Cs2O in R-3m, (11-20) surface, 10.7 Å film
functional: HSE06@PBE
calculated direct band gap: 1.862 eV
measured: bulk Cs2O (R-3m): smallest direct gap = 2.2 eV (powder, 4.2 K, optical absorption)

monoclinic SiGeN2O in P21, monoclinic, Sb-for-Ge substitution, 1 in 6
functional: GGA-PBEsol
remark: doubtful: it includes the strain energy of another functional's geometry
substitution energy E_sub: 3.34 eV

tetragonal iron telluride in P4/nmm, tetragonal, isolated sheet, 2 layers
functional: DFT-LDA
work function Φ: 4.42 eV
measured: FeTe (P4/nmm): work function = 4.43 eV (film, 10 layers, (001) face, UPS)

rhombohedral SbNbN2Cl2 in R3m, rhombohedral
functional: SevenNet-0+D3(BJ) (machine-learned potential)
lowest optical-branch frequency at the BZ center (negative for an imaginary mode): 81.34 cm⁻¹

tetragonal Si4C(100) surface in I-4m2, tetragonal, 3.5 Å film
functional: DFT-LDA
remark: doubtful: it includes the strain energy of another functional's geometry
E_surf: 1.11 J/m²

strontium (Sr), (311)-oriented slab, about 8 Å thick
functional: rSCAN
work function Φ: 2.64 eV

monoclinic BiSbS3 in P21/m, monoclinic, isolated sheet, 3 layers
functional: HSE06@PBE
VBM depth below vacuum: 6.08 eV

alpha-GeSe in Pnma, sheet, 1 layer
functional: DFT-LDA
electron affinity χ: 3.78 eV
measured: GeSe (Pnma): electron affinity = 4.27 eV (ionisation energy less the band gap)